Simulation summary

With PBEsol, we obtain for HfNbTi2O8 (Cm) (+0.8% biaxial strain in the (100) plane) (remark: doubtful) a DOS within ~0.4 eV of E$_F$ of 0.286 states/eV per atom.

Calculations on CdZnSe2 (P-4m2) with PBE yield a volume of 26.5 Å3/atom.

With r2SCAN, we obtain for WNbSi2 (R-3m) a volume of 16.3 Å3/atom.

Calculations on BiGaN$_2$ (R$\bar{3}$m) with optB88-vdW yield a volume of 13.8 Å3/atom.

With WC, we obtain for PbCaSn2O6 (P4/mmm) (remark: doubtful) a direction-averaged hole mass m$_h$ (harmonic mean) of 1.709 m0.

Calculations on PbSc2TiO6 (R32) (at 6 GPa) with LDA yield an electron effective mass m* of 1.81 m0.

Calculations on La$_2$ScAlO$_6$ (P4/mmm) (at a pressure of 2.5 GPa) with PBEsol (remark: without LO-TO splitting) yield a top zone-centre optical mode of 771 cm⁻¹.

With SCAN, we obtain for ordered CdSe$_{0.5}$Te$_{0.5}$ (P3m1) a volume of 31.5 Å3/atom.

Calculations on V$_3$W$_4$N$_7$ (P3m1) (-0.8% uniaxial strain parallel to [0001]) with PET-OMat-S (machine-learned potential) yield a volume of 9.6 Å3/atom.

With PBEsol, we obtain for TaGa$_3$ (I4/mmm) (+2% biaxial (001) strain at constant perpendicular cell length) a mean nearest-neighbor separation of 2.735 Å, a shortest Ga nearest-neighbour distance of 2.735 Å and a maximum first-shell bond length around gallium of 2.902 Å.

Calculations on Sn2CGe (P-4m2) (at 2 GPa) with PBE+D3(BJ)+SOC yield a DOS within ~0.2 eV of E$_F$ of 0.160 states/eV per atom and an average Fermi velocity of 3.693 10⁵ m/s.

Calculations on Ti$_2$TaN$_3$ (Immm) with AM05 yield a volume of 9.7 Å3/atom.

Calculations on ordered GaAs$_{0.5}$Sb$_{0.5}$ (P3m1) with SevenNet-0 (machine-learned potential) yield a lowest zone-centre optic mode frequency (negative when imaginary) of 51.55 cm⁻¹.

Calculations on NaLaBiI (P4/mmm) with LDA yield an incompressibility of 38 GPa.

Calculations on Co$_3$Ni$_3$Cd$_2$C$_2$ (P4mm) with LDA yield a magnetic moment per atom of 0.00 μB per atom.

With EAM (force field), we obtain for body-centered cubic elemental silver a volume of 17.2 Å3/atom. As measured, Ag (Fm-3m) has a volume of 17.06 Å³/atom (diffraction).

With GFN1-xTB (tight binding), we obtain for simple cubic silicon (-2% equibiaxial strain in (111)) a volume of 17.0 Å3/atom. When unstrained Si (Fd-3m) is measured, the volume is 20.02 Å³/atom (diffraction).

Calculations on pyrite platinum diphosphide (+1.5% equibiaxial strain in (001)) with r2SCAN yield a computed minimum direct band gap of 1.670 eV.

With PBE+D3(BJ), we obtain for CdPTe$_3$ (C2/m) (+3.6% equibiaxial strain in (001)) a unit-cell edge length a of 7.217 Å, a lattice constant b of 12.50 Å, a cell length c of 7.333 Å, a ρ$_{calc}$ of 5.584 g/cm3, a mean nearest-neighbor separation of 2.541 Å and a shortest Cd nearest-neighbour distance of 3.032 Å.

Calculations on W3VS7Se (P3m1) (+2.4% biaxial strain in the (0001) plane, other dimensions held) with PBE+D3(BJ) yield a magnetic moment per atom of 0.06 μB per atom.

Calculations on strontium iodide (Fm$\bar{3}$m) with r2SCAN yield a direction-averaged hole mass m$_h$ (harmonic mean) of 0.641 m0.

With LDA, we obtain for a free-standing 2D crystal of VHfS$_2$Se$_2$ (+0.5% in-plane biaxial strain) a DOS within ~0.2 eV of E$_F$ of 0.583 states/eV per atom, a spin polarization near the Fermi level of 79.47 % and a largest single-site spin moment (m$_{max}$) of 1.009 μB.

Calculations on L12 Ni$_3$Mn (+1% equibiaxial strain in (111)) with PBE yield a magnetic moment per atom of 1.16 μB per atom. As measured, unstrained Ni3Mn (Pm-3m) has a saturation moment per atom of 1.015 μB (ordered, annealed 3 weeks at 470 C, extrapolated to infinite field and 0 K, specific magnetization).

With PBEsol, we obtain for Ga$_2$NP (P3m1) a volume of 15.5 Å3/atom.

Calculations on galena (lead(II) sulfide) with GW (G₀W₀@PBE) yield a computed minimum direct band gap of 0.814 eV. Experiment gives it a smallest direct gap of 0.41 eV (rocksalt, 300 K).

Calculations on CoPdGe$_2$ (Pmn2$_1$) (+3% uniaxial deformation along [100], cell otherwise fixed) with LDA yield a DOS within ~0.2 eV of E$_F$ of 0.401 states/eV per atom, a strain-induced change in total energy of 7.298 meV atom⁻¹ and a uniaxial stress σ (positive in tension) of 5.192 GPa.

With PBE, we obtain for HfSi$_2$O$_6$ (C222) (+2% uniaxial deformation along [010], cell otherwise fixed) an electron effective mass m* of 0.61 m0.

Calculations on ordered Hf$_{0.25}$Ti$_{0.75}$O$_2$ (Immm) with HSE06 yield a computed VBM–CBM gap of 3.44 eV.

With r2SCAN, we obtain for TlNiO3 (R3c) a DOS within ~0.4 eV of E$_F$ of 0.139 states/eV per atom, a spin polarization near the Fermi level of 91.87 % and a largest single-site spin moment (m$_{max}$) of 0.992 μB.

Calculations on InS (Pnnm) (+2.4% biaxial strain in the (100) plane) with GLLB-SC yield a computed VBM–CBM gap of 2.16 eV. Experiment gives unstrained InS (orthorhombic, Pnnm) a band gap of 2.11 eV (single crystal, 10 K, optical absorption).

Calculations on In$_3$PAs$_2$ (P3m1) with PET-OMAD-S (machine-learned potential) yield a polycrystalline shear modulus in the Voigt-Reuss-Hill approximation of 26.76 GPa, an E$_{Hill}$ of 69.23 GPa, a C$_{11}$ of 98.35 GPa, a C$_{12}$ of 38.02 GPa, a C$_{13}$ of 31.24 GPa and a C$_{33}$ of 105.4 GPa.

With r2SCAN, we obtain for ScAlN2 (R-3m) a volume of 9.9 Å3/atom.